We ran PBE on ordered Ge0.25Si0.75 [Pmm2] (1 GPa) and found that its harmonic average of the effective mass of holes over crystal directions is 0.191 mₑ.

When CuCrS2 [R-3m] is calculated with PBEsol, the mean atomic volume is 17.6 Å3/atom. When CuCrS2 (R3m) is measured, the volume is 16.20 Å³/atom (4 K, diffraction).

When CaMn2P2 [P-3m1] is calculated with PBEsol, the theoretical density is 4.363 g/cm^3, the mean NN distance is 2.357 Å, the lattice constant a is 3.730 Å, the unit-cell parameter c is 6.694 Å and the mean distance d_avg of the 6 nearest atoms from the Ca site is 2.870 Å.

We ran PBEsol on YLuTa2O8 [P2] and found that its lowest zone-center optical phonon frequency (negative if imaginary) is 107.2 cm^-1 and its mean clamped-ion dielectric constant is 4.732.